Computed values

crystal & symmetry & method & result & experimental value \\
\hline
CaS·2H$_{2}$O & P4mm, No. 99 & r2SCAN+rVV10 & density 2.20 g/cm³; E$_{hull}$ (compound itself excluded from the hull) 57 meV/atom; cohesive energy 3.91 eV/atom & - \\
ramsdellite manganese dioxide & Pnma, No. 62 & r2SCAN & G 87 GPa; Young's modulus of elasticity 220 GPa & - \\
WK$_{2}$F$_{7}$ & P1, No. 1 & r2SCAN+U & density 3.72 g/cm³; E$_{hull}$ (compound itself excluded from the hull) 20 meV/atom & - \\
Li2AgBi & F-43m & PBE & ΔE$_{f}$ -0.37 eV/atom & - \\
BeBO$_{3}$ & P2/c, No. 13 & PBE & max. atomic moment 0.69 Bohr magnetons; μ_0M_s 0.25 T; absolute spin polarisation at the Fermi level 99 % & - \\
ScCrO4 & I41/a & r2SCAN & density 4.30 g/cm³; cohesive energy 5.83 eV/atom; electronic density of states at the Fermi level N(E$_{F}$) 0.09 per eV per atom & - \\
tin & C222$_{1}$, No. 20 & r2SCAN & density 5.41 g/cm³; cohesive energy 3.21 eV/atom & Sn (I41/amd): cohesive energy 3.12 eV per atom (sublimation energy); Sn (phase not stated): density 7.3 g/cm³ (293 K, higher of two allotrope values) \\
OsCrBa$_{2}$O$_{6}$ & Fm-3m, No. 225 & r2SCAN & mean atomic volume 12.7 Å³/atom & - \\
AgKF$_{2}$ & I4$_{1}$/amd, No. 141 & HSE06 & ΔE$_{f}$ -1.93 eV/atom & - \\
Rh$_{3}$Si & Pnma, No. 62 & r2SCAN & ΔE$_{f}$ -0.53 eV/atom & - \\
LuPbNaO$_{4}$ & Pmc2$_{1}$, No. 26 & r2SCAN & density 8.46 g/cm³; cohesive energy 5.00 eV/atom & - \\
hexagonal gadolinium oxysulfide & - & r2SCAN+rVV10 & ΔE$_{f}$ -3.48 eV/atom & formation enthalpy -3.615 eV/atom (powder, average of compiled experimental values) \\
magnesium sulfite & R-3, No. 148 & vdW-DF3-opt2 & exfoliation energy 13.5 meV/Å² & - \\
Ti$_{3}$Tl$_{4}$F$_{13}$ & I-4m2, No. 119 & r2SCAN+U & ΔE$_{f}$ -2.98 eV/atom & - \\
phosphorus tetroxide & C2/c, No. 15 & r2SCAN & magnetic moment per atom 0.00 μB per atom & - \\
SrN & Immm & r2SCAN & mean atomic volume 18.1 Å³/atom & - \\